Computed values

Crystal; Space group; Case; Functional; Volume per atom [Å^3/atom]; expt.
LaIrGa2; Cmcm, No. 63; -; r2SCAN; 20.9; -
HgSnBi2; Fm-3m, No. 225; at 4.5 GPa; PBEsol; 25.8; -
calcium ferrite-type CaAl2O4; Pnma, No. 62; -; PET-OMat-S (machine-learned potential); 9.7; CaAl2O4 (P21/c): volume = 12.76 Å³/atom (diffraction)
ordered BaMg0.75Zn0.25; P4/mmm, No. 123; (001)-plane biaxial strain: +2.4%; LDA; 36.0; -
MgBi2Te4; R-3m, No. 166; -; r2SCAN+rVV10; 32.6; -
KCNTe; Pbcm, No. 57; -; PBEsol; 24.9; -
Hf2PdSi2; C2/m, No. 12; -; PET-OMat-S (machine-learned potential); 16.7; -
Rh3NiAl4; P4/mmm; -; MS1; 12.9; -
In2Ga2PAs3; F-43m; -; PET-MAD-S 1.6 (machine-learned potential); 25.0; -
Ba2Pt4In3Ga; P-4m2; -; PBEsol; 23.2; -
Ba2UP2O10; C2/m, No. 12; -; HSE06; 15.9; volume = 15.35 Å³/atom (293 K, diffraction)
W2AlInO8; Cm, No. 8; -; PET-OMAD-S (machine-learned potential); 10.9; -
ZrAuSb; Pnma, No. 62; -; PBEsol; 20.9; -
MoFe2B4; Immm, No. 71; (001)-plane biaxial strain: +2%; r2SCAN; 8.5; unstrained MoFe2B4 (Immm): volume = 8.47 Å³/atom (diffraction)
ordered Ta0.2Nb0.8As; R-3m, No. 166; at 6 GPa; rev-vdW-DF2; 17.7; -
Sn3PbTe4; Pm-3m, No. 221; -; HSE06; 32.7; -